compound & space group & system & method & remark & net spin moment [μB per atom] & experiment \\
\hline
CdMn5Te6 & C2/m & - & LAK & - & 1.94 & - \\
CaTiAsCl & Pmm2, no. 25 & - & PBEsol & doubtful & 0.48 & - \\
CuCdSn2O4 & Amm2 & - & r²SCAN & - & 0.12 & - \\
Cu$_{2}$Mn$_{2}$AsPb & P4mm, no. 99 & - & PW91 & - & 1.33 & - \\
hexagonal MnNiGe & P6$_{3}$/mmc, no. 194 & - & LDA & - & 0.89 & - \\
LuCuCr$_{3}$O$_{8}$ & P3m1, no. 156 & - & PBE+U & - & 0.46 & - \\
Ca$_{2}$TiRuO$_{6}$ & Fm$\bar{3}$m, no. 225 & - & PBE & - & 0.20 & - \\
LaScNiO$_{4}$ & I4mm, no. 107 & P = 2 GPa & PBEsol & - & 0.06 & - \\
FeCoPtNi & Pmmm, no. 47 & - & PBE & - & 1.39 & FeCoPtNi (alloy, Fm-3m): saturation moment per atom 1.452 μB (50 K, isothermal magnetization) \\
MnFe2Pd3 & P4/mmm & +3% shear strain between [001] and [100] & WC & - & 1.83 & - \\
Cr4Pt2B & Fd-3m & - & PBE & - & 0.31 & - \\
VCrCl$_{6}$ & - & sheet & PBEsol & - & 0.62 & - \\
PdCo$_{2}$ & P$\bar{3}$m1, no. 164 & - & LDA & - & 1.26 & - \\
LaCrO3 (lanthanum chromite) & P63/mmc & - & PBE & - & 0.60 & - \\
α-Co & P6$_{3}$/mmc, no. 194 & - & LDA & - & 1.59 & saturation moment per atom 1.72 μB (extrapolated to 0 K) \\
W$_{3}$CrN$_{4}$ & P3m1, no. 156 & - & PBE & - & 0.24 & - \\
NdGa$_{3}$ & Pm$\bar{3}$m, no. 221 & - & LDA+U & - & 0.00 & - \\
CrWN$_{2}$ & R$\bar{3}$m, no. 166 & - & r²SCAN & not the ground state & 0.73 & - \\
WVSb$_{2}$ & P$\bar{6}$m2, no. 187 & - & rSCAN & - & 0.27 & - \\
zinc-blende MnSe & F-43m & - & RPBE & not the ground state & 2.47 & - \\
CsVAs$_{2}$Te$_{7}$ & C2, no. 5 & - & r²SCAN & - & 0.18 & - \\
Na$_{3}$MnCPO$_{7}$ & P2$_{1}$/m, no. 11 & +2% axial strain in the [001] direction & mBJ & - & 0.38 & - \\
FeWS3Se & #156 & - & rev-vdW-DF2 & - & 0.29 & - \\
CoNbO$_{2}$F$_{2}$ & C2/c, no. 15 & - & PBE+U & - & 0.33 & - \\